DFT results

compound & space group & experiment & theory & bulk elastic modulus [GPa] \\
\hline
Sc18C2O6N9H & Pmmm & - & r²SCAN & 188 \\
Ag5In12Sn & I422 & - & r²SCAN & 55 \\
Zr4N3 & P4/mmm & - & GGA-PBEsol & 223 \\
BeNi2FeB2 & Fmm2 & - & r²SCAN & 235 \\
Hg2Pd5Ti & Immm & - & r²SCAN & 158 \\
CrO2 & Cmcm & CrO2 (P42/mnm): bulk modulus 235 GPa (powder, high-pressure X-ray diffraction) & r2SCAN+U & 107 \\
MgRbCsGeTe4 & C2 & - & r2SCAN+rVV10 & 13 \\
LiBiS2 & Pnma & - & r²SCAN & 33 \\